Calculated properties

## tetragonal Pd$_2$Ni(100) slab in I4/mmm, tetragonal, thickness t = 6.8 Å
HSEsol results
remark: doubtful: it includes the strain energy of another functional's geometry
surface energy: 1.73 J/m2

## hexagonal TlCoCl$_3$ in P6$_3$/mmc, hexagonal
r²SCAN results
lattice parameter a: 6.921 Å
c-axis lattice parameter: 5.917 Å
crystal density: 5.002 g cm⁻³
mean nearest-neighbor separation: 2.640 Å
minimum distance between any two atoms: 2.435 Å
expt.: a = 6.907, c = 5.981 Å (X-ray powder photographs)

## cubic Ti$_3$Sb in Pm$\bar{3}$m, cubic
PBEsol+DMFT results
max. long-lived d moment (PM state): 0.376 Bohr magnetons
largest instantaneous d-shell moment m$_{inst}$: 1.699 Bohr magnetons
ratio of the quasiparticle effective mass to the band mass: 1.377

## tetragonal Mg$_2$Pd(101) slab in I4/mcm, tetragonal, thickness t = 6.3 Å
GGA-PBEsol results
E$_{vac}$ − E$_F$: 3.87 eV

## YInO3 in P63cm
HSE results
theoretical largest energy gap near the Fermi level: 3.600 eV
theoretical energy gap between occupied and unoccupied states: 3.600 eV
expt.: band gap = 3.8 eV (powder, diffuse reflectance edge)

## triclinic ordered Al$_{1.5}$Ga$_{0.5}$Te$_5$ in P1, triclinic
HSE06+D3 results
theoretical VBM–CBM gap: 1.24 eV

## tetragonal Pt$_4$GaSn(101) slab in P4/mmm, tetragonal, thickness t = 10.2 Å
GGA-PBEsol results
E$_{vac}$ − E$_F$: 5.11 eV

## Sc3Ru2Ni in P4/mmm, (110) surface, 9.0 Å film
vdW-DF-cx results
remark: doubtful: it includes the strain energy of another functional's geometry
surface energy: 2.17 J/m2

## WN2 in Fd-3m, Mo substituting for W, 1 in 8
GW (G0W0@PBEsol) results
theoretical largest energy gap near the Fermi level: 1.229 eV
theoretical energy gap between occupied and unoccupied states: 1.229 eV

## monoclinic HfZr$_5$C$_3$O$_2$ in Cm, monoclinic
GGA-PBEsol results
density of states within about 0.4 eV of the Fermi energy: 0.287 states/eV per atom
arithmetic mean of the Voigt and Reuss shear moduli: 119.8 GPa
VRH-averaged elastic modulus E: 299.5 GPa
alloy formation enthalpy from the C2/m parent compounds Zr$_6$C$_3$O$_2$ and Hf$_6$C$_3$O$_2$: -2.511 meV/atom
VRH Poisson's ratio: 0.250
polycrystalline longitudinal elastic wave velocity v$_l$: 6.725 km s⁻¹

## FrRbK2BrCl3 in Pm
GGA-PBEsol results
arithmetic mean of the Voigt and Reuss shear moduli: 7.83 GPa
VRH-averaged elastic modulus E: 20.17 GPa
maximum zone-centre phonon frequency ω$_{max}$ of the modelled cell: 147.9 cm^-1
alloy formation enthalpy from the P2/m parent compounds FrRbK$_2$Cl$_4$ and FrRbK$_2$Br$_4$: 1.648 meV/atom
VRH Poisson's ratio: 0.288
polycrystalline longitudinal elastic wave velocity v$_l$: 2.821 km s⁻¹

## rhombohedral SrMg$_2$Rh in R3m, rhombohedral, Rh$_{Mg}^{×}$ center (site 2 of 2), 32-atom cell, μ$_i$ = μ$_i$(pure element)
r²SCAN-L results
remark: doubtful: it includes the strain energy of another functional's geometry
energy of formation: 0.33 eV

## tetragonal Ba$_2$Ag$_3$ZnAl$_4$ in P$\bar{4}$m2, tetragonal
HSE12s results
density of states within about 0.4 eV of the Fermi energy: 0.522 states/eV per atom

## monoclinic ordered Rb$_{0.4}$Na$_{0.6}$Br in C2/m, monoclinic
DFT-LDA results
remark: doubtful: it includes the strain energy of another functional's geometry
ΔH$_f$: -1.97 eV/atom

## L12 TiIr$_3$(111) slab, thickness t = 6.6 Å
PBEsol+DMFT results
max. long-lived d moment (PM state): 0.143 Bohr magnetons
largest instantaneous d-shell moment m$_{inst}$: 1.569 Bohr magnetons
ratio of the quasiparticle effective mass to the band mass: 1.042

## tetragonal Hf$_4$ZrN$_4$ in I4/m, tetragonal, W$_{Hf}$ center, site fraction 1/16
HSE results
density of states within about 0.4 eV of the Fermi energy: 0.318 states/eV per atom

## tetragonal TiSiO$_4$(100) slab in P$\bar{4}$2$_1$m, tetragonal, thickness t = 4.4 Å
r²SCAN results
IP: 8.36 eV

## T′-phase La$_2$CuO$_4$, Ta$_{La}$ center, site fraction 1/10
MACE-MPA-0 (machine-learned potential) results
energy of substitution: 0.30 eV

## hexagonal VCo$_3$Ni$_3$(10$\bar{1}$0) slab in P6$_3$/m, hexagonal, thickness t = 11.4 Å
SevenNet-l3i5 (machine-learned potential) results
surface energy: 2.35 J/m2

## monoclinic ordered GaTe$_{0.5}$S$_{0.5}$ in C2/m, monoclinic, nanosheet, 2L
rVV10 results
IP: 5.33 eV

## W2RuIr4Cu in P3m1
MACE-MPA-0 (machine-learned potential) results
ΔH$_f$: -0.07 eV/atom

## hexagonal Pt$_5$Al(10$\bar{1}$0) slab in P$\bar{6}$2m, hexagonal, thickness t = 12.4 Å
r²SCAN results
E$_{vac}$ − E$_F$: 5.28 eV

## cubic Rb$_2$AcOsO$_6$ in Fm$\bar{3}$m, cubic, Sr$_{Rb}$ center, site fraction 1/8
GGA-PBEsol results
density of states within about 0.4 eV of the Fermi energy: 0.512 states/eV per atom

## orthorhombic MgGeN$_2$ in Pna2$_1$, orthorhombic, Zn$_{Ge}$ center, site fraction 1/8
B1WC results
theoretical largest energy gap near the Fermi level: 2.588 eV
theoretical energy gap between occupied and unoccupied states: 0.941 eV
total magnetic moment per cell: 2 Bohr magnetons
maximum local spin moment: 0.376 Bohr magnetons
expt.: MgGeN2 (Pna21): band gap = 4.28 eV (film, optical transmittance)

## cubic ZrAgZn$_2$(110) slab in Fm$\bar{3}$m, cubic, thickness t = 6.8 Å
r²SCAN+SOC results
E$_{vac}$ − E$_F$: 4.30 eV

## orthorhombic Ti$_5$VRh$_6$ in Immm, orthorhombic
BEEF-vdW results
density of states within about 0.4 eV of the Fermi energy: 0.802 states/eV per atom

## monoclinic RhPt$_8$Al$_2$ in C2/m, monoclinic
PET-OMat-S (machine-learned potential) results
arithmetic mean of the Voigt and Reuss shear moduli: 66.65 GPa
VRH-averaged elastic modulus E: 181.5 GPa
VRH Poisson's ratio: 0.361
polycrystalline longitudinal elastic wave velocity v$_l$: 4.235 km s⁻¹
transverse acoustic velocity v$_T$ in polycrystalline form: 1.972 km s⁻¹
Debye temperature from elastic constants: 267.3 K

## monoclinic InGa$_2$Te$_3$ in C2/m, monoclinic, nanosheet, 1L
HSE06+D3 results
cleaving energy: 0.18 J/m2

## Sc3AsS2 in C2/m
GGA-PBEsol results
density of states within about 0.4 eV of the Fermi energy: 0.435 states/eV per atom

## HgZnTe2 in Pna21
Stillinger-Weber (force field) results
cell volume per atom: 30.9 Å³ per atom

## orthorhombic TaPt(110) slab in Pmma, orthorhombic, thickness t = 8.7 Å
GGA-PBEsol results
surface energy: 2.98 J/m2

## orthorhombic Rb$_2$PdF$_3$Cl(110) slab in Amm2, orthorhombic, thickness t = 7.1 Å
r²SCAN results
electron affinity χ: 2.91 eV